Computed values

## Li2SrH4 in Cmmm
r2SCAN results
energy of formation: -0.45 eV per atom

## ScCo2Si2 in P4/nmm
r2SCAN results
energy of formation: -0.65 eV per atom

## NaOH in Cmcm
r2SCAN results
energy of formation: -1.44 eV per atom
experimental value: formation enthalpy -426.6 kJ/mol (α, 298 K)

## NaBaAs in Pnma
r2SCAN+rVV10 results
energy of formation: -1.08 eV per atom

## Tl4MoO5 in P21
r2SCAN results
energy of formation: -1.32 eV per atom

## MoSi2-type Ti2Zn
PBE results
energy of formation: -0.16 eV per atom

## CH3BF2 in P21/m
r2SCAN+D4 results
energy of formation: -1.29 eV per atom

## BiTeI in P3m1
r2SCAN+D4 results
energy of formation: -0.42 eV per atom
experimental value: formation enthalpy -82.58 kJ/mol, or -0.2853 eV/atom (298 K, EMF data of Aliev and Babanly 2008)

## PbBr2 in Cmce
PBE results
energy of formation: -0.94 eV per atom
experimental value: PbBr2 (Pnma): formation enthalpy -278.7 kJ/mol, or -0.9628 eV/atom (standard enthalpy quoted from a thermochemical table)

## HfRhSi in Pnma
PBE results
energy of formation: -1.06 eV per atom

## rock-salt SnAs in Fm-3m
r2SCAN results
energy of formation: -0.05 eV per atom

## NdMnNiGe2 in P4/nmm
r2SCAN results
energy of formation: -0.68 eV per atom

## TiMoB4 in P6/mmm
r2SCAN results
energy of formation: -0.72 eV per atom

## TlAg6Te3 in P63
PBE results
energy of formation: -0.09 eV per atom

## Ti2CoH8 in I4/mmm
r2SCAN results
energy of formation: -0.10 eV per atom

## TaV3Fe2B4 in Amm2
r2SCAN results
energy of formation: -0.66 eV per atom

## Ba5H8Cl2 in R3m
r2SCAN+rVV10 results
energy of formation: -1.12 eV per atom

## MgHfO3 in C2/m
PBE0 results
energy of formation: -3.24 eV per atom

## RbRu(CN)3 in Fm-3m
r2SCAN+rVV10 results
energy of formation: -0.20 eV per atom

## Ba2CrF6 in P-1
r2SCAN+U results
energy of formation: -3.69 eV per atom

## K3CrAs2 in Ibam
r2SCAN results
energy of formation: -0.47 eV per atom

## ScCdSbTe in P3m1
HSE06 results
energy of formation: -0.77 eV per atom

## Ta5Te4S4 in F-43m
PBE results
energy of formation: -0.48 eV per atom

## NaMn4HTe4 in I-4
r2SCAN results
energy of formation: -0.54 eV per atom

## ScGeTe in P4/nmm, no spin
r2SCAN results
energy of formation: -0.86 eV per atom

## GaPO4 in P1
r2SCAN results
energy of formation: -2.29 eV per atom
experimental value: GaPO4 (trigonal, P3121): formation enthalpy -1413 kJ/mol

## TiFe2Co5 in P4/mmm
r2SCAN results
energy of formation: -0.17 eV per atom

## Ca2BeP2 in I-42d
HSE06 results
energy of formation: -1.03 eV per atom

## CrWF6 in I4/m
r2SCAN+U results
energy of formation: -2.75 eV per atom

## Bi2HgTe3 in P-3m1
r2SCAN+rVV10 results
energy of formation: -0.19 eV per atom

## Sr2NiH4 in P213
r2SCAN results
energy of formation: -0.52 eV per atom

## TlWOCl4 in C2/m
r2SCAN+U+rVV10 results
energy of formation: -1.34 eV per atom